- Mg2Ge3O8 in P4332: r2SCAN clamped-ion permittivity ε∞ computed with the r2SCAN functional 3.23
- zinc-blende GaP in F4̄3m, No. 216: r2SCAN clamped-ion permittivity ε∞ computed with the r2SCAN functional 9.32 [experimental value: electronic permittivity = 9.036 (zincblende)]
- Cd₄OS₃ in Pmn2₁, No. 31: r2SCAN clamped-ion permittivity ε∞ computed with the r2SCAN functional 5.54
- Ba₃GaN₃ in P6₃/m, No. 176: r2SCAN clamped-ion permittivity ε∞ computed with the r2SCAN functional 6.81
- bismutocolumbite (BiNbO₄): r2SCAN clamped-ion permittivity ε∞ computed with the r2SCAN functional 5.54
- Cd₅Al₂Te₈ in I4̄m2, No. 119: r2SCAN clamped-ion permittivity ε∞ computed with the r2SCAN functional 7.30
- Ag₂CdSnSe₂S₂ in C2, No. 5: r2SCAN clamped-ion permittivity ε∞ computed with the r2SCAN functional 7.97
- LaInS₃ in Pnma, No. 62: r2SCAN clamped-ion permittivity ε∞ computed with the r2SCAN functional 8.01
- InNb3O9 in P21: r2SCAN clamped-ion permittivity ε∞ computed with the r2SCAN functional 5.41
- Mg₃Se₂S in Cc, No. 9: r2SCAN clamped-ion permittivity ε∞ computed with the r2SCAN functional 4.10
- rutile GeO2 in P42/mnm: r2SCAN clamped-ion permittivity ε∞ computed with the r2SCAN functional 3.99 [experimental value: electronic permittivity = 4.1 (in the basal plane)]
- Cu2MgSnSe4 in I-4: r2SCAN clamped-ion permittivity ε∞ computed with the r2SCAN functional 11.07